[DFT-HSE06] MgGa2SnN4 [Pmm2]: length of lattice vector a = 3.287 Å, b lattice parameter = 6.592 Å, cell parameter along the c axis = 4.656 Å, crystal density = 5.571 g/cm³, average nearest-neighbor distance ⟨d_NN⟩ = 1.969 Å, shortest Ga–neighbor distance in the first coordination shell = 1.891 Å
[DFT-r2SCAN] MgGeAl2In2S8 [Cm]: length of lattice vector a = 12.73 Å, b lattice parameter = 7.488 Å, cell parameter along the c axis = 7.446 Å, crystal density = 3.607 g/cm³, average nearest-neighbor distance ⟨d_NN⟩ = 2.396 Å, conventional-cell β = 124.3 deg
[DFT-r2SCAN] KLaHf2O6 [Amm2], Amm2 starting geometry: length of lattice vector a = 8.237 Å, b lattice parameter = 5.768 Å, cell parameter along the c axis = 5.781 Å, crystal density = 7.630 g/cm³, average nearest-neighbor distance ⟨d_NN⟩ = 2.188 Å, shortest interatomic distance involving Hf = 2.031 Å
[r²SCAN+D3(BJ)] P2O3 [P21/m]: length of lattice vector a = 6.170 Å, b lattice parameter = 7.673 Å, cell parameter along the c axis = 6.578 Å, crystal density = 2.490 g/cm³, average nearest-neighbor distance ⟨d_NN⟩ = 1.642 Å, conventional-cell β = 109.7 deg [observed: a = 6.43, b = 7.887, c = 6.812 Å (X-ray diffraction, on the paper's own axes), density 2.135 g/cm³ (monoclinic)]
[DFT-HSE06] Al5PAs3Sb [Imm2], Imm2 configuration, 20% heteroatomic pairs: length of lattice vector a = 4.056 Å, b lattice parameter = 4.057 Å, cell parameter along the c axis = 28.68 Å, crystal density = 3.607 g/cm³, average nearest-neighbor distance ⟨d_NN⟩ = 2.466 Å
[DFT-PBEsol] Fe3Ir4 [I4/mmm]: length of lattice vector a = 2.686 Å, cell parameter along the c axis = 24.85 Å, crystal density = 17.35 g/cm³, average nearest-neighbor distance ⟨d_NN⟩ = 2.546 Å
[DFT-r2SCAN] V4Cr [R-3m], uniaxial strain ε = -3% along [0001]: length of lattice vector a = 4.215 Å, cell parameter along the c axis = 12.45 Å, crystal density = 6.652 g/cm³, average nearest-neighbor distance ⟨d_NN⟩ = 2.461 Å, shortest V–neighbor distance in the first coordination shell = 2.418 Å, largest V–ligand distance in the first coordination shell = 2.926 Å
[DFT-r2SCAN] SrMg3PbN4 [Cm], uniaxial strain ε = -3% along [001]: length of lattice vector a = 11.98 Å, b lattice parameter = 3.524 Å, cell parameter along the c axis = 8.345 Å, crystal density = 5.439 g/cm³, average nearest-neighbor distance ⟨d_NN⟩ = 2.138 Å, shortest N–neighbor distance in the first coordination shell = 2.005 Å